Computed values

Q: What does DFT-PBEsol give for Sr2AlSbO6 in Fm-3m?
A: The lowest Γ-point phonon frequency excluding acoustic modes (imaginary reported as negative) is -93.52 cm^-1, the ⟨ε<sub>∞</sub>⟩ is 3.982, the orientationally averaged refractive index in the long-wavelength limit is 1.996 and the optical anisotropy Δn (n<sub>e</sub> − n<sub>o</sub>) is 0.000.

Task: estimate the OFR2 result for BaFeCoP<sub>2</sub>O<sub>8</sub> in R3, no. 146.
Answer: maximum site-projected spin moment 3.723 μB

Task: estimate the AM05 result for MnScSb<sub>2</sub> in P-3m1, no. 164.
Answer: mean density of states in a window of roughly ±0.2 eV centred on E<sub>F</sub> 0.633 states/eV per atom, average v<sub>F</sub> 4.308 10⁵ m/s, electron spin polarization in an energy window around E<sub>F</sub> 22.77 % and maximum site-projected spin moment 3.511 μB

Q: What does DFT-r2SCAN give for InGa4Al2N7 in R3m?
A: The conduction-band effective mass is 0.22 m₀.

Task: estimate the DFT-r2SCAN result for C23H25NO4 in P-1 (at 1 GPa).
Answer: calculated band gap E<sub>g</sub> 2.04 eV

Task: estimate the SevenNet-l3i5 (machine-learned potential) result for ordered Ti<sub>2</sub>Mo<sub>0.5</sub>W<sub>0.5</sub>Ni in P4/mmm, no. 123.
Answer: lowest Γ-point phonon frequency excluding acoustic modes (imaginary reported as negative) -35.35 cm^-1

Task: estimate the DFT-r2SCAN result for SnO2 in Pbca.
Answer: ΔE<sub>f</sub> -1.84 eV/atom
In experiments on SnO2 (rutile, P42/mnm), the formation enthalpy is -138.8 kcal/mol.

Task: estimate the DFT-PBEsol result for double perovskite Sr<sub>2</sub>CuWO<sub>6</sub>.
Answer: average volume per atom 12.3 Å3/atom
When it is measured, the volume is 12.40 Å³/atom (diffraction).

Q: What does MACE-MPA-0+D3(BJ) (machine-learned potential) give for SrCdTi<sub>2</sub>N<sub>4</sub> in P4mm, no. 99?
A: The lowest Γ-point phonon frequency excluding acoustic modes (imaginary reported as negative) is -108.0 cm^-1.

Task: estimate the GLLB-SC result for ordered Ga<sub>0.5</sub>Al<sub>0.5</sub>Te<sub>0.375</sub>Se<sub>0.125</sub>S<sub>0.5</sub> in P3m1, no. 156 (-3% [11-20] uniaxial strain).
Answer: calculated lowest direct bandgap 1.373 eV

Task: estimate the DFT-r2SCAN result for Ag<sub>7</sub>Zn<sub>3</sub> in C2/m, no. 12 (-3% biaxial strain parallel to (001), zero out-of-plane strain).
Answer: calculated band gap E<sub>g</sub> 0.00 eV

Q: What does TM give for Zr<sub>4</sub>B<sub>2</sub>SbS in P-6m2, no. 187?
A: The average volume per atom is 17.4 Å3/atom.

Q: What does DFT-PBEsol give for Li<sub>7</sub>Cu in C2/m, no. 12?
A: The lowest Γ-point phonon frequency excluding acoustic modes (imaginary reported as negative) is 75.39 cm^-1.

Q: What does DFT-PBEsol give for InSnBi in I4mm?
A: The K<sub>0</sub> is 49 GPa.

Task: estimate the HSE06+D3 result for In4Te2SeS in R3m (+2.25% biaxial strain in the (0001) plane).
Answer: strain along the (0001) plane normal -2.141 %

Task: estimate the DFT-PBEsol result for Cu<sub>5</sub>Ag<sub>4</sub> in I4/m, no. 87 (cell parameters taken from Pd<sub>5</sub>Ag<sub>4</sub>).
Answer: calculated band gap E<sub>g</sub> 0.00 eV

Q: What does DFT-HSE06 give for MgTiPd4 in Cmmm?
A: The mean density of states in a window of roughly ±0.2 eV centred on E<sub>F</sub> is 0.435 states/eV per atom.

Q: What does DFT-PBEsol give for LuTe in P-6m2 (on the lattice of HfTe)?
A: The mean density of states in a window of roughly ±0.2 eV centred on E<sub>F</sub> is 0.890 states/eV per atom and the average v<sub>F</sub> is 4.033 10⁵ m/s.

Q: What does MS-PBEl give for CsRbP<sub>2</sub>O<sub>5</sub> in P1, no. 1 (remark: doubtful: it includes the strain energy of another functional's geometry)?
A: The ΔE<sub>f</sub> is -2.04 eV/atom.

Q: What does DFT-r2SCAN give for GeSc2Te4 in R3m?
A: The mean density of states in a window of roughly ±0.2 eV centred on E<sub>F</sub> is 0.191 states/eV per atom.

Q: What does AM05 give for orthorhombic Cr<sub>2</sub>B (+4.5% [100] uniaxial strain) (remark: doubtful: the average over energy may be far from the value at the Fermi level itself, and can even change the other way)?
A: The mean density of states in a window of roughly ±0.4 eV centred on E<sub>F</sub> is 0.847 states/eV per atom.

Task: estimate the DFT-PBEsol result for Mo5Fe3 in Cmmm.
Answer: average volume per atom 13.7 Å3/atom

Q: What does DFT-PBEsol give for YRh<sub>3</sub>Si<sub>2</sub> in P6/mmm, no. 191?
A: The average volume per atom is 15.8 Å3/atom.

Q: What does DFT-PBEsol give for Fe<sub>2</sub>Co<sub>3</sub> in P3m1, no. 156 (-2% [0001] uniaxial strain)?
A: The maximum site-projected spin moment is 2.447 μB, the E<sub>strain</sub> is 4.198 meV per atom and the uniaxial stress (+ tensile, − compressive) is -6.261 GPa.

Task: estimate the DFT (LDA) result for MoPt<sub>3</sub>Co<sub>2</sub> in P-6m2, no. 187.
Answer: mean density of states in a window of roughly ±0.2 eV centred on E<sub>F</sub> 1.173 states/eV per atom, electron spin polarization in an energy window around E<sub>F</sub> -32.01 % and maximum site-projected spin moment 1.814 μB

Task: estimate the DFT-PBEsol result for Lu<sub>3</sub>Ga<sub>2</sub>Al<sub>2</sub>N<sub>7</sub> in R3m, no. 160.
Answer: hole effective mass (harmonic mean over directions) 0.412 m₀

Q: What does DFT-r2SCAN give for K<sub>2</sub>LiScBr<sub>6</sub> in I4/m, no. 87 (+0.75% biaxial strain parallel to (001))?
A: The calculated band gap E<sub>g</sub> is 3.54 eV.

Task: estimate the DFT-PBEsol result for Ru<sub>2</sub>IrCo<sub>3</sub>Ni<sub>2</sub> in Pmmm, no. 47 (-1.5% biaxial strain parallel to (001)).
Answer: distance from nickel to the furthest atom in its first coordination sphere 2.584 Å and strain along the (001) plane normal 1.523 %

Q: What does DFT-PBEsol give for antiperovskite Sr<sub>3</sub>SnO in Pm-3m, no. 221 ([110], [001] shear strain component = +4.5%)?
A: The calculated band gap E<sub>g</sub> is 0.00 eV.

Q: What does DFT-r2SCAN give for MgNiN in P4/mmm?
A: The average volume per atom is 11.4 Å3/atom.

Task: estimate the DFT-PBEsol result for Sc<sub>2</sub>TaFe in Imm2, no. 44.
Answer: ΔE<sub>f</sub> -0.04 eV/atom

Q: What does r2SCAN+D3(BJ) give for ScPS4 in P-1 (-2.25% biaxial strain in the (001) plane)?
A: The calculated lowest direct bandgap is 2.146 eV.